Computed values

PBEsol predicts that Ag3 As1 Ca3 P1 Sb1 in P-6, no. 174 (+1% (0001) biaxial strain) has a mean atomic volume of 21.5 Å3/atom. In experiments on Ag3 P1 S4 (Pmn21), the band gap is 2.43 eV (powder, diffuse reflectance). BLYP+D3(BJ) predicts that Ag3 P1 S4 in I-42m, no. 121 has a theoretical E_g of 1.14 eV. PBEsol predicts that Ga1 In1 N3 Sc1 in P3m1, no. 156 (-2.4% (10-10) biaxial strain) has an E_strained − E_unstrained of 17.37 meV per atom and a mean biaxial stress (tension positive) of -10.61 GPa. PBE predicts that In1 N4 Sc3 in C2/m, no. 12 (at 1.5 GPa) has a cell parameter a of 10.65 Å, a b-axis lattice constant of 3.231 Å, a unit-cell edge length c of 5.577 Å, a ρ_calc of 5.368 g/cm³, a mean nearest-neighbor separation of 2.238 Å and a minimum first-shell coordination distance d_min of Sc of 2.216 Å. SCAN gives C5 Ti8 in R-3m, no. 166 (+3% (0001) biaxial strain) a theoretical E_g of 0.00 eV. r2SCAN predicts that Sr3SbFeO6 in R-3c has a magnetic moment per atom of 0.42 μB per atom. revTPSS predicts that Ag1 Cu1 Ti2 in P4mm, no. 99 has an electronic density of states near the Fermi level (within about 0.2 eV) of 0.579 states/eV per atom and a mean magnitude of the group velocity on the Fermi surface of 3.720 10⁵ m/s. As measured, Si (Fd-3m) has a highest zone-centre phonon of 520 cm⁻¹ (Raman scattering). PBE gives diamond cubic Si in Fd-3m, no. 227 (remark: without LO-TO splitting) a highest optical phonon frequency at Γ of 500 cm-1. PET-OMat-S (machine-learned potential) predicts that L12 Ni3Al (remark: without LO-TO splitting) has a highest optical phonon frequency at Γ of 331 cm-1. LAK gives TiWGe2Si2 in C2 an electronic density of states near the Fermi level (within about 0.2 eV) of 0.332 states/eV per atom. r2SCAN gives Zr2N2O in I4/mmm a mean atomic volume of 17.8 Å3/atom. CHGNet 0.3.0 (machine-learned potential) gives Nb1 O5 W1 in Amm2, no. 38 a softest optical mode frequency at q = 0 (negative if unstable) of -73.57 cm-1. r2SCAN+rVV10 predicts that Al1 Bi1 O3 in P6_3/mmc, no. 194 (in the unit cell of LuAlO3) has a theoretical E_g of 1.60 eV. PBEsol gives C2 Si1 in P3m1, no. 156 a mean atomic volume of 8.9 Å3/atom. LAK predicts that Sr2HfTiO6 in Pmm2 has an electron band mass of 1.41 m0. In experiments on CuScO2 (P63/mmc), the volume is 12.79 Å³/atom (250 K, diffraction). PBE gives 2H-CuScO2 a mean atomic volume of 13.1 Å3/atom.